Calculated properties

compound & space group & case & functional & remark & result & expt. \\
\hline
Co2Al2SiGe & P4mm, tetragonal & superlattice with a 1 + 1 repeat & r2SCAN & doubtful & electronic DOS in a window of about ±0.4 eV centered on the Fermi energy 0.352 states/eV per atom; largest local spin magnetic moment μ_spin 0.587 μ_B & - \\
2H-copper aluminum oxide & - & - & PBEsol & - & mean atomic volume 10 A^3/atom & volume = 9.99 Å³/atom (diffraction) \\